At the GGA-PBEsol level, the Ag-Y compound AgY₂ in P4/mmm (at the lattice parameters of MgY₂) shows a theoretical band gap of 0.00 eV.
At the HSE06 hybrid DFT level, the Li-Mg-Bi compound LiMgBi in P6₃mc shows a theoretical band gap of 0.68 eV. Experiment gives LiMgBi (antifluorite type, F-43m) a band gap of 0.4 eV.
According to SCAN+rVV10, RbNa₂TaSe₄ (rubidium sodium tantalum selenide) in I-42m (at 4 GPa) has a theoretical band gap of 2.28 eV.
At the HSE06 hybrid DFT level, AuSnSb in P3m1 (at 3 GPa) shows a theoretical band gap of 0.00 eV.
According to MS-B86bl, the W-Ni-Mg-Zn compound W₂Ni₆Mg₃Zn in I4mm has a theoretical band gap of 0.00 eV.
According to r2SCAN+D3(BJ)-ATM, YAgTe2 in P-3m1 has a theoretical band gap of 0.84 eV.
At the HSE03 level, W₃MoAl₂C₂ (tungsten molybdenum aluminum carbide) in P3m1 (at the lattice parameters of Nb₃MoAl₂C₂) shows a theoretical band gap of 0.00 eV.
At the HSE06 hybrid DFT level, the Sr-Al compound SrAl in R-3m shows a theoretical band gap of 0.00 eV.
At the PBEsol+D3(BJ) level, Ga₃AlN₄ (gallium aluminum nitride) in I-42m (-1.2% biaxial strain parallel to (001)) shows a theoretical band gap of 2.31 eV. As measured, Al0.25Ga0.75N (alloy, amorphous) has an optical gap of 4.1 eV (film, from transmission cutoff near 300 nm, UV-visible transmission).
According to r2SCAN meta-GGA, Cs₂SeI₄ in I4/mmm (-1.5% biaxial strain parallel to (001)) has a theoretical band gap of 1.74 eV.
According to r2SCAN meta-GGA, chalcopyrite CdGeP₂ (-3% (110) biaxial strain, out-of-plane dimension fixed) has a theoretical band gap of 1.34 eV. When unstrained CdGeP2 (I-42d) is measured, the band gap is 1.8 eV.
At the HSE06 hybrid DFT level, RbNa2BN2 in I4/mmm shows a theoretical band gap of 3.15 eV.
According to B1WC, AlVO₄ (aluminum vanadium oxide) in F-43m has a theoretical band gap of 4.93 eV.
According to HSE12+SOC, Lu2O3 in P-3m1 (at 8 GPa) has a theoretical band gap of 6.33 eV. In experiments on Lu2O3 (cubic, Ia-3) at ambient pressure, the band gap is 5.8 eV.
At the HSE12s level, ZrNi₂P₂ (zirconium nickel phosphide) in I4/mmm (+1% biaxial strain parallel to (100)) shows a theoretical band gap of 0.00 eV.
At the HISS level, the Ru-Ir compound RuIr₃ in P-6m2 shows a theoretical band gap of 0.00 eV.
At the GGA-PBEsol level, AlB₃PNAs₂ in Cm shows a theoretical band gap of 0.00 eV.
At the HSE06 hybrid DFT level, the Rh-Ni compound Rh₅Ni in P4/mmm shows a theoretical band gap of 0.00 eV.
According to DFT-LDA, V2Te in P4/nmm has a theoretical band gap of 0.00 eV.
According to HSE06 hybrid DFT, LaBiScAlO₆ in R3 has a theoretical band gap of 4.04 eV.
According to HSE06@PBE, scheelite-type ZrGeO₄ (at 15 GPa) has a theoretical band gap of 6.31 eV.
According to r2SCAN meta-GGA, Mo₃S₃Se₂Te in Cm (+1.5% (001) biaxial strain, out-of-plane dimension fixed) has a theoretical band gap of 0.78 eV.
At the optB88-vdW level, MgZnO₂ (magnesium zinc oxide) in P4/nmm shows a theoretical band gap of 2.07 eV. Experiment gives MgZnO2 (alloy, P63mc) a band gap of 4.5 eV (film).
At the HSE06 hybrid DFT level, CuAg₂C₃N₃Se₂S in Cm shows a theoretical band gap of 3.06 eV.
According to vdW-DF-cx, Sr₂OI₂ in Ibam (+1% biaxial strain parallel to (100)) has a theoretical band gap of 3.29 eV.
According to GW (G0W0 from HSE06), GaAlBSbP₂ in C2 has a theoretical band gap of 1.05 eV.
According to HSE06 hybrid DFT, FeC2N2S2 in C2/m (-0.75% uniaxial strain along [100]) (remark: not the ground state) has a theoretical band gap of 2.58 eV. Experimentally, unstrained FeC2N2S2 (C2/m) has a band gap of 3.2 eV (powder, diffuse reflectance).
According to HSE06 hybrid DFT, ZrZnGa2 in P4/mmm (at 1.5 GPa) has a theoretical band gap of 0.00 eV.
At the HSE06 hybrid DFT level, rocksalt SrO in Fm-3m shows a theoretical band gap of 4.77 eV. When it is measured, the band gap is 6.0 eV.
At the HSE06 hybrid DFT level, ZnGa₂SeSTe₂ in P1 (-1% biaxial strain parallel to (100)) shows a theoretical band gap of 2.18 eV.
According to HSE06 hybrid DFT, Sc2VZn in P4/mmm (remark: not the ground state; doubtful) has a theoretical band gap of 0.00 eV.
According to BLYP, Mn₂P (manganese phosphide) in I4/mcm has a theoretical band gap of 0.00 eV. Experiment gives Mn2P (P-62m) a band gap of 0 eV (a metal, no gap).